First-principles data

| Compound | Space group | Case | Method | Remark | Mean atomic volume [Å3/atom] | measured |
|---|---|---|---|---|---|---|
| CaAl2Si2O8 | P-3 | - | AM05 | - | 13 | CaAl2Si2O8 (P-1): volume = 12.85 Å³/atom (diffraction) |
| W₄STe₇ | P3m1 | - | BEEF-vdW | - | 26 | - |
| Zn2ZrO4 | Imma | - | DFT (PBEsol) | - | 12 | - |
| HfTa2V3N6 | P-6m2 | - | HISS | - | 10 | - |
| Sn2Pb3Se2Te3 | R3m | -2.4% uniaxial strain along [1-100] | HSE06 hybrid DFT | - | 31 | - |
| Au₇Co intermetallic | Fm-3m | - | HSE06 hybrid DFT | not the ground state | 17 | - |
| Ga4AlBN6 | R3 | at 8 GPa | AM05 | - | 10 | - |
| MgZnTl₂F₆ (magnesium zinc thallium fluoride) | Fm-3m | - | DFT (PBEsol) | - | 14 | - |
| LiCaCoH₆ (lithium calcium cobalt hydride) | F-43m | biaxial ε∥ = -1%, (110) plane | DFT (PBEsol) | - | 8 | - |
| Zr₂N (zirconium nitride) | I4₁/amd | biaxial ε∥ = +4.5%, (001) plane | HSE06 hybrid DFT | - | 17 | - |
| V₅Cu intermetallic | Cmmm | - | HISS | - | 13 | - |
| Ir₂SnPb₃ intermetallic | Pn-3m | - | DFT (PBEsol) | - | 23 | - |
| InGaTe₂ (indium gallium telluride) | P3m1 | - | PET-OMat-S+D3(BJ) (machine-learned potential) | - | 32 | - |
| YScIn₂N₄ (yttrium scandium indium nitride) | R3m | -2% [0001] uniaxial strain | PET-OMat-S (machine-learned potential) | - | 13 | - |
| rhombohedral PbZrO₃ | R3m | - | rMS-RPBEl | - | 15 | PbZrO3 (Pbam): volume = 14.27 Å³/atom (100 K, diffraction) |
| CsRb2KH4 | Cmmm | - | DFT-LDA | - | 24 | - |
| TaRu₄Al₃ intermetallic | P4/mmm | - | r2SCAN meta-GGA | - | 14 | - |
| BaO | P63/m | - | DFT (PBEsol) | - | 31 | - |
| MgGeP2 | I-42d | +2% biaxial strain in the (100) plane | r²SCAN+D3(BJ)-ATM | - | 22 | - |
| Al₅As₂Sb₃ | I-4m2 | biaxial ε∥ = +2%, (001) plane | DFT (PBEsol) | - | 27 | - |
| Pb₃HgSe₂Te₂ | R3m | - | PET-MAD-S 1.6 (machine-learned potential) | - | 31 | - |
| Ag₂CdSnSe₃S | Pm | - | DFT (PBEsol) | - | 26 | - |
| Ta₂W₄Mo intermetallic | R-3m | +0.8% [0001] uniaxial strain | r2SCAN meta-GGA | - | 16 | - |
| HfMnAu₄ intermetallic | C2/m | - | r2SCAN meta-GGA | - | 18 | - |
| Sr₃CaSb₈ (strontium calcium antimonide) | Cm | - | PET-OMat-S (machine-learned potential) | - | 32 | - |
| WSi (tungsten silicide) | P4/nmm | -1% [100] uniaxial strain | DFT-LDA | - | 14 | - |
| ZrNbWN₃ (zirconium niobium tungsten nitride) | P-3m1 | - | r²SCAN+rVV10 | - | 11 | - |
| Rb2LiIrI2Br4 | C2/m | - | r2SCAN meta-GGA | - | 34 | - |
| SiSTe | R-3m | biaxial ε∥ = -1.5%, (0001) plane | HSE06+D3(BJ) | - | 21 | - |
| Mg₃Zr₂Ru intermetallic | P4/mmm | - | r²SCAN+SOC | - | 21 | - |
| Sr2Y2CuAgSe6 | Amm2 | - | r2SCAN meta-GGA | - | 25 | - |
| RbI | F-43m | - | DFT (PBEsol) | - | 69 | RbI (Fm-3m): volume = 49.47 Å³/atom (diffraction) |